Computed values

At the PET-OMat-S (machine-learned potential) level, a silver-on-lead substitution in HfO<sub>3</sub>Pb (space group R3c, #161) (1 of 6 replaced) shows a substitution energy of 2.53 eV.

According to r2SCAN+rVV10, the (10-10) surface of Y3CuGa2Al3 (space group P-62m) (12.0 Å film) has a surface energy of 1.53 J/m².

At the DFT (PBEsol) level, As<sub>2</sub>Np (space group P4/nmm, #129) shows a net moment of 0.99 μB per atom.

At the rVV10 level, a sheet of CrAlSe3 (space group Cmc21) (2 layers) shows an ionization potential of 5.77 eV.

According to DFT (PBEsol), Cd<sub>6</sub>SSe<sub>2</sub>Te<sub>3</sub> (space group Cm, #8) has a computed widest gap near the Fermi level of 0.299 eV and a computed gap between filled and empty levels of 0.299 eV.

According to r2SCAN+SOC, the (100) surface of VPtB (space group Cmcm) (9.3 Å film) (remark: doubtful: it includes the strain energy of another functional's geometry) has a surface energy of 2.94 J/m².

At the r2SCAN+rVV10 level, Au<sub>3</sub>Bi<sub>2</sub>Mg<sub>8</sub> (space group Cmmm, #65) shows a density of states within about 0.4 eV of the Fermi level of 0.249 states/eV per atom.

At the vdW-DF2 level, a zirconium-on-strontium substitution in O<sub>12</sub>Sr<sub>3</sub>Ta<sub>4</sub> (space group Im-3, #204) (1 of 6 replaced) (remark: doubtful: it includes the strain energy of another functional's geometry) shows a substitution energy of 4.27 eV.

At the EAM (force field) level, Ag<sub>3</sub>Al<sub>4</sub>Co (space group C222, #21) (remark: doubtful: it relaxed to a cell whose proportions differ from the given one's by over 8%) shows a volume of 16.0 Å³ per atom.

According to PBEsol+SOC, a molybdenum-on-calcium substitution in Al<sub>6</sub>Ca<sub>4</sub>O<sub>13</sub> (space group I-43m, #217) (1 of 8 replaced) has a net spin moment of the cell of 3.961 μB, a largest spin moment on one atom of 2.815 μB and a largest orbital moment on one atom, in size of 0.082 μB.

According to HSE06 hybrid DFT, Ag<sub>3</sub>NaSe<sub>4</sub>Zr (space group P-43m, #215) has a longitudinal speed of sound in a polycrystal of 2.989 km/s, a transverse speed of sound in a polycrystal of 1.505 km/s and an elastic Debye temperature of 164.5 K.

At the r2SCAN meta-GGA level, a zirconium-on-tantalum substitution (next to 12 Co, 3 Ta and 1 W) in Co<sub>8</sub>MoTa<sub>2</sub>W (space group P3m1, #156) (1 of 6 replaced) shows a lattice constant a of 4.745 Å, a lattice constant c of 7.760 Å, a mean distance from the doped site to its 16 nearest neighbours of 2.851 Å and a change in volume per atom of 0.368 %.

At the HSE06 hybrid DFT level, a (100)-oriented surface of MgSe<sub>2</sub>Zn (space group Pmn2<sub>1</sub>, #31) (10.2 Å thick layer) shows a mean distance to the nearest neighbour of 2.458 Å, a distance between the film's outermost nuclei of 8.593 Å and a shortest distance between two atoms of 2.385 Å.

At the r2SCAN meta-GGA level, Nb<sub>3</sub>Ni<sub>12</sub>Ta (space group Immm, #71) shows a computed band gap of 0.00 eV.

According to r2SCAN+D3(BJ), 1T'-TaTe<sub>2</sub> has a density of states within about 0.4 eV of the Fermi level of 0.365 states/eV per atom.

According to DFT-LDA, a (010)-oriented surface of Te<sub>3</sub>TiZr (space group P2<sub>1</sub>/m, #11) (9.5 Å thick layer) has a work function of 4.65 eV.

At the r2SCAN+rVV10 level, wurtzite-derived beta-CuGaO<sub>2</sub> shows a computed widest gap near the Fermi level of 0.252 eV and a computed gap between filled and empty levels of 0.252 eV. Measurements on CuGaO2 (Pna21) find an optical gap of 1.47 eV (at an unstated temperature, by diffuse reflectance, on a powder).

According to rVV10, a freestanding sheet of AsCuF<sub>5</sub> (space group C2/c, #15) (number of layers: 1) (remark: not the ground state) has a computed band gap of 0.55 eV.

At the HSE06 hybrid DFT level, a (110)-oriented surface of Pt<sub>2</sub>SrZr (space group P4/mmm, #123) (9.6 Å thick layer) (remark: doubtful: it includes the strain energy of another functional's geometry) shows a surface energy of 0.87 J/m².

According to AM05, Ge<sub>3</sub>SrZn<sub>4</sub> (space group P4/mmm, #123) has a density of states within about 0.4 eV of the Fermi level of 0.217 states/eV per atom.

According to r2SCAN meta-GGA, InIrY<sub>2</sub> (space group P4/mmm, #123) has a density of states within about 0.4 eV of the Fermi level of 0.526 states/eV per atom.

At the r2SCAN+rVV10 level, Ni substituting for Sc (site 1 of 2) in Y3ScO6 (space group R-3) (1 in 4) shows a substitution energy of 7.93 eV.

At the SOGGA level, S substituting for O (5-fold site) in Ba2LaNbO6 (space group C2/m) (1 in 24) (remark: doubtful: it includes the strain energy of another functional's geometry) shows a substitution energy of 3.00 eV.

At the HSE12s level, a (001)-oriented surface of CrN<sub>5</sub>Nb<sub>4</sub> (space group I4/m, #87) (4.3 Å thick layer) (remark: doubtful: this k-mesh is coarse for a metal) shows a work function of 2.76 eV.

According to r2SCAN+SOC, GeNi<sub>5</sub>Sn (space group P4/mmm, #123) (remark: doubtful: the average over energy may be far from the value at the Fermi level itself, and can even change the other way) has a density of states within about 0.4 eV of the Fermi level of 0.445 states/eV per atom.

According to PET-OMat-S (machine-learned potential), Al<sub>4</sub>Mo (space group I4/m, #87) has an energy of formation of -0.24 eV per atom.

At the HSE06 hybrid DFT level, a neutral Si-on-Ir antisite in IrNiGe2Si2 (space group R-3m) (24-atom cell, from the pure elements) (remark: doubtful: it includes the strain energy of another functional's geometry) shows a defect formation energy of 2.42 eV.

According to HSE06 hybrid DFT, a sulfur-on-nitrogen substitution (site 2 of 2) in CrNTa (space group P31m, #157) (1 of 9 replaced) has a density of states within about 0.4 eV of the Fermi level of 0.396 states/eV per atom.

According to r2SCAN+D3(BJ), a freestanding sheet of As<sub>2</sub>O<sub>3</sub> (space group C2, #5) (number of layers: 1) has a hole mass (harmonic mean over directions) of 1.254 m_e.

At the r2SCAN+SOC level, a neutral magnesium vacancy defect in Au<sub>2</sub>MgSc (space group Fm-3m, #225) (supercell of 64 atoms) shows a density of states within about 0.4 eV of the Fermi level of 0.486 states/eV per atom.

At the r2SCAN meta-GGA level, a neutral silicon vacancy defect in SiTi<sub>5</sub> (space group R32, #155) (supercell of 24 atoms) shows a mean outward shift of the defect site's first shell of neighbours of 0.019 Å and a largest shift of a host atom of 0.082 Å.

At the r2SCAN meta-GGA level, a (0001)-oriented surface of Ni3Sn-type Pt<sub>3</sub>U (5.0 Å thick layer) shows a density of states within about 0.2 eV of the Fermi level of 1.191 states/eV per atom, a spin polarisation near the Fermi level of 70.15 % and a largest spin moment on one atom of 1.971 μB.